Simulation summary

TM predicts that Sn_Bi in intermetallic La3CoBi [I4/mcm, tetragonal] (1 in every 6 substituted) (remark: doubtful: it includes the strain energy of another functional's geometry) has a substitution energy of 0.16 eV. DFT-r2SCAN predicts that V_Se× (site 4 of 4) in thallium chromium selenide (TlCr5Se8) [C2/m, monoclinic] (28 atoms per supercell) has a total spin magnetic moment of the cell of 32 μB and a max. atomic spin moment ms of 3.520 μB. DFT-r2SCAN predicts that Sn_P (next to 4 In) in As3Ga4In3P4 [R3m, rhombohedral] (1 in every 12 substituted) has a substitution energy of 2.09 eV. optPBE-vdW gives the (10-10) facet of rubidium nickel bromide (RbNiBr3) [P63/mmc, hexagonal] (6.3 Å thick layer) (remark: not the ground state) a net magnetic moment μ of 0.40 μ_B/atom. DFT-r2SCAN gives Cs2Rb2TeSSe4 [Cm] a me* of 0.52 mₑ. DFT-r2SCAN predicts that Li_i× in vanadium tin oxide (V2SnO6) [P-31m, trigonal] (27 atoms per supercell) has a largest displacement of a host atom of 0.135 Å. DFT-HSE06 gives zirconium tungsten oxide (ZrW2O8) [C2/c, monoclinic] a strong-absorption edge at α = 10 × 10⁴ cm⁻¹ of 5.010 eV, a spectral reflectance at 589 nm of 14.07 %, an index of refraction at 589 nm of 2.200, a k (589 nm) of 0.000, an index of refraction at 193 nm of 2.680 and a k (193 nm) of 1.427. PBEsol+DMFT predicts that intermetallic TiNiAg [I4mm, tetragonal] has a maximum PM-phase persistent d-shell moment of 0.107 μB and a largest equal-time local magnetic moment of any d shell of 1.639 μB. r2SCAN+D3(BJ) gives Sb6S2Se2Te5 [P-1] (remark: doubtful) a density of electronic states g(E) within roughly 0.4 eV on either side of the Fermi level of 0.069 states/eV per atom. DFT-PBEsol predicts that Al2PAs [Pca21] has a ΔHf of -0.38 eV per atom. DFT-r2SCAN predicts that Na_Mg in magnesium palladium fluoride (MgPdF6) [R-3, rhombohedral] (1 in every 4 substituted) has a total spin magnetic moment of the cell of 1 μB and a max. atomic spin moment ms of 0.126 μB. r2SCAN+rVV10 predicts that the (100) facet of cobalt tungsten silicide (Co2WSi2) [I4/mmm, tetragonal] (7.0 Å thick layer) has a γ_surf of 2.76 J/m². r2SCAN+rVV10 gives the (101) facet of Cd2GeSe4 [I-42m, tetragonal] (10.5 Å thick layer) a valence band maximum below the vacuum level of 6.08 eV. DFT-HSE06 predicts that Ag_In (12-fold site) in intermetallic In2Au2Sn3 [I4mm, tetragonal] (1 in every 10 substituted) has a density of electronic states g(E) within roughly 0.4 eV on either side of the Fermi level of 0.335 states/eV per atom. DFT-r2SCAN gives Cd2Hg2Mg3Se10Zn3 [Pm, monoclinic] a calculated band gap of 0.88 eV. DFT-r2SCAN predicts that thortveitite-type Ge2In2O7 [C2/m, monoclinic] has a volume per atom of 13.0 Å³/atom. Experiment gives it a volume of 12.73 Å³/atom (300 K, diffraction).